Simulation summary

monoclinic RuCo2Ni in #8 (8 GPa) was studied in PBEsol, where its longest Ru–X distance (X = first-shell neighbor) equals 2.517 angstrom and its volumetric strain equals -3.081 %.

Within BEEF-vdW, orthorhombic ordered SrIn0.75Al0.25 in #25 (applied [100]–[001] shear of +3.6%) is found to have a computed band gap of 0.0 eV.

Within PBEsol, Zn6S3SeTe2 in Cm is found to have an average volume per atom of 22 Å^3/atom.

Cu4MgSn in C2/m (on the lattice of Cu4ZnSn) was studied in r²SCAN, where its density of states N(E) averaged over approximately E_F ± 0.2 eV equals 0.233 states/eV per atom.

tetragonal GdLi2Au3 in #123 was studied in HSE06, where its density of states N(E) averaged over approximately E_F ± 0.2 eV equals 0.354 states/eV per atom, its spin polarization around the Fermi energy equals 11.55 % and its highest spin moment of any atom equals 7.184 μB.

Within PBEsol, tetragonal ScRu2As2 in #139 is found to have a density of states N(E) averaged over approximately E_F ± 0.2 eV of 0.454 states/eV per atom.

Within PET-MAD-S 1.6 (machine-learned potential), orthorhombic Hf4CN3 in #65 is found to have an average volume per atom of 12 Å^3/atom.

Within HSEsol, a sheet of InCl3 (on the lattice of InBr3) is found to have a computed band gap of 4.7 eV.

Within PBEsol, Mn2Rh3Ge in P-3m1 (at 9 GPa) is found to have a density of states N(E) averaged over approximately E_F ± 0.2 eV of 0.323 states/eV per atom, a spin polarization around the Fermi energy of 45.79 %, a highest spin moment of any atom of 3.561 μB, a MAE (positive for easy axis) of 0.022 meV/atom, a MCA energy density (+ easy axis, − easy plane) of 0.278 MJ/m³ and an orbital magnetic moment μ_L of the most magnetic species of 0.022 μB.

Within LDA, cubic Nb6PdGa in #200 (remark: doubtful: it includes the strain energy of another functional's geometry) is found to have a formation enthalpy of -0.2 eV/atom.

Within PBEsol, rhombohedral ordered Cd0.75Zn0.25S0.25Te0.75 in #160 is found to have a lowest ω_opt(Γ) (< 0 if imaginary) of 23.71 cm-1, a strong-absorption onset (α = 10 μm⁻¹) of 2.175 eV, a reflectivity R(λ = 589 nm) of 30.05 %, an optical constant n at 589 nm of 3.374, a k at 589 nm of 0.403 and an optical constant n at 193 nm of 1.465.

Within HISS, ZrFeSi in P4/nmm (on the lattice of LuFeSi) is found to have a computed band gap of 0.0 eV.

PbZnTe2 in R3m (+1% biaxial strain in the (0001) plane) was studied in r2SCAN+D3(BJ), where its electron effective mass equals 0.18 m_0.

Within r²SCAN, Cd3Mg2Te5 in R3m (+1.6% biaxial strain in the (0001) plane) is found to have an average volume per atom of 35 Å^3/atom.

rhombohedral Pb2Zn3S5 in #160 (1.5 GPa) was studied in PBEsol, where its average volume per atom equals 23 Å^3/atom.

tetragonal ScPd2Ni in #123 (spin polarisation off) was studied in PBEsol, where its a equals 3.906 angstrom, its length of lattice vector c equals 3.763 angstrom, its ρ_calc equals 9.156 g cm⁻³ and its mean nearest-neighbour distance equals 2.712 angstrom.

tetragonal ZrGaSn2 in #139 was studied in PET-OMAD-S (machine-learned potential), where its formation enthalpy equals -0.4 eV/atom.

AgCu in R-3m (+0.75% uniaxial strain along [0001]) was studied in MACE-MPA-0 (machine-learned potential), where its average volume per atom equals 15 Å^3/atom.

Within LDA, tetragonal CoPt6Sn in #123 (+2% isotropic strain within the (001) plane) is found to have a density of states N(E) averaged over approximately E_F ± 0.2 eV of 1.318 states/eV per atom, a spin polarization around the Fermi energy of -41.59 % and a highest spin moment of any atom of 2.091 μB.

Within PET-OMat-S+D3(BJ) (machine-learned potential), rhombohedral Bi3InS2Te4 in #160 is found to have a formation enthalpy of -0.3 eV/atom.

Within PET-OMat-S (machine-learned potential), tetragonal Ti2MnIr2PdSn2 in #115 is found to have a compression modulus of 169 GPa.

Within HSE06+D3, orthorhombic ScNbF8 in #38 is found to have a computed direct band gap of 6.319 eV and a median energy of optical transitions of 12.25 eV.

trigonal ZnMnF6 in #149 was studied in MACE-MPA-0 (machine-learned potential), where its modulus of rigidity (Hill average) equals 32.63 GPa, its VRH Young's modulus equals 83.01 GPa, its elastic stiffness coefficient c11 equals 93.13 GPa, its elastic stiffness coefficient c12 equals 38.69 GPa, its elastic stiffness coefficient c13 equals 42.15 GPa and its elastic stiffness coefficient c33 equals 117.7 GPa.

Hf2S3Te in C2/m (-2% uniaxial strain along [010]) was studied in rev-vdW-DF2, where its density of states N(E) averaged over approximately E_F ± 0.4 eV equals 0.192 states/eV per atom, its ΔE vs. the undeformed cell equals 2.975 meV/atom and its uniaxial normal stress (compression negative) equals -1.677 GPa.

Within r2SCAN-L, Ir2Ni2GeSi in P4mm is found to have an average volume per atom of 13 Å^3/atom.

Within RS-DDH, rhombohedral NaCdI3 in #148 (-2% isotropic strain within the (0001) plane) is found to have a computed band gap of 3.8 eV.

monoclinic Ba2Cu2HfS5 in #12 was studied in PET-MAD-S 1.6 (machine-learned potential), where its modulus of rigidity (Hill average) equals 30.83 GPa, its VRH Young's modulus equals 78.49 GPa, its ν (Hill average) equals 0.273, its longitudinal sound speed in the polycrystalline material equals 4.225 km/s, its v_t (polycrystal) equals 2.361 km/s and its Debye temperature (elastic) equals 278.3 K.

rhombohedral BiAsTe3 in #160 was studied in AFQMC, where its cohesion energy equals 2.658 eV/atom.

Within PBEsol, orthorhombic MnFe3PtNi3 in #44 is found to have a net magnetization of 1.6 μB/atom.

Within HSE06, Ac2Sc4O8IBr in I4/mmm is found to have a computed band gap of 3.1 eV.

rhombohedral SrPdBi2O6 in #146 was studied in WC, where its electron effective mass equals 1.16 m_0.

Within HSE06+D3, orthorhombic nitrogen in #71 (1.5 GPa) is found to have a computed band gap of 9.1 eV. When N2 (Pa-3) is measured, the optical gap is 8.5 eV (film, 6 K, VUV absorption).